First-principles data

Formula, Space group, Functional, Remark, Energy of formation [eV/atom], experiment
InGaSeTe, R3m, optB88-vdW, -, -0.41, -
Ni7AuIn4, P2/m, LDA, doubtful: it includes the strain energy of another functional's geometry, -0.11, -
TiSi4C5, R3m, PBE, doubtful: it includes the strain energy of another functional's geometry, -0.18, -
marcasite-type nickel diarsenide, -, SevenNet-l3i5 (machine-learned potential), -, -0.27, -
Mg4Tb2Fe3Al5, Ama2, PBE, -, -0.11, -
fluorite-type magnesium fluoride, -, PET-MAD-S 1.6 (machine-learned potential), -, -3.70, MgF2 (P42/mnm): formation enthalpy -263.8 kcal/mol (298 K)
ordered Sc0.5Ga0.5N, P4/mmm, PET-OMAD-S (machine-learned potential), -, -1.05, -
AuPbO2, P6_3/mmc, LDA, doubtful: it includes the strain energy of another functional's geometry, -0.70, -
HgZnSTe, P-4m2, MACE-MPA-0 (machine-learned potential), -, -0.35, -
Ta2Nb4C3N3, P3m1, PBE, -, -0.85, -
Nb2S5, Cmmm, SevenNet-l3i5 (machine-learned potential), doubtful: it relaxed to a cell whose proportions differ from the given one's by over 8%, -0.61, -
LaPbAlNbO6, P4_2/mmc, MACE-MPA-0 (machine-learned potential), -, -2.67, -
IrPdNi2Si4, Pm, PBE, doubtful: it includes the strain energy of another functional's geometry, -0.54, -
Ag6InSn, P4/mmm, PBEsol, -, -0.03, -
AgGaSeTe, P4/mmm, PBE, -, -0.17, -
yttrium tantalate, P2/c, PBEsol, doubtful: it includes the strain energy of another functional's geometry, -3.37, "formation enthalpy -2067 kJ/mol, or -3.571 eV/atom (M' monoclinic, powder, 298 K, oxide melt solution calorimetry with literature oxide enthalpies)"
ThAl2C, R-3m, vdW-DF-cx, doubtful: it includes the strain energy of another functional's geometry, 0.15, -
Hf2Zr2SnSe10, R-3m, r2SCAN, doubtful: it includes the strain energy of another functional's geometry, -0.98, -
CsAgCl2, P-3m1, PBE, doubtful: it includes the strain energy of another functional's geometry, -1.15, -
PtRu2CoSi4, Pm, LDA, -, -0.65, -
LuScTe2, R-3m, SCAN, doubtful: it includes the strain energy of another functional's geometry, -1.17, -
tetradymite-type Bi2SeTe2, R-3m, PBE+D3(BJ), -, -0.30, "formation enthalpy -101.6 kJ/mol (powder, 298 K, EMF of concentration cells)"
CaLi9Co2, P6/mmm, MACE-MPA-0 (machine-learned potential), -, 0.22, -
TaNbMo4P6, Cm, PBE, doubtful: it includes the strain energy of another functional's geometry, -0.76, -
ScTiCN, R3m, PBEsol, doubtful: it includes the strain energy of another functional's geometry, -1.52, -
Zn3Bi2S2Cl8, C2/m, PET-OMAD-S+D3(BJ) (machine-learned potential), -, -0.97, -
AgBa3N, P6_3/mmc, WC, doubtful: it includes the strain energy of another functional's geometry, -0.35, -
Sc2AlP3, P-6m2, r2SCAN, -, -1.09, -
Li2TaOF5, P31, LDA, doubtful: it includes the strain energy of another functional's geometry, -3.27, -
ordered Sn0.5Ge0.5Se2, P-3m1, vdW-DF-C09, -, -0.27, -
YAlGa2N4, Cm, PET-OMAD-S (machine-learned potential), -, -0.81, -
CdCoS2, R3m, r2SCAN, doubtful: it includes the strain energy of another functional's geometry, -0.49, -